DFT results

- TmCu2In (Fm-3m, No. 225): r2SCAN meta-GGA volume 17.3 Å³/atom [experimental value: volume = 17.25 Å³/atom (diffraction)]
- strontium hydride iodide (P4/nmm, No. 129): vdW-DF3-opt2 volume 25.2 Å³/atom [experimental value: volume = 26.91 Å³/atom (diffraction)]
- Co2Ni2As3Te2 (R3m): r2SCAN meta-GGA volume 17.5 Å³/atom
- Na9Li19Si7O28 (P1, No. 1): r2SCAN meta-GGA volume 10.4 Å³/atom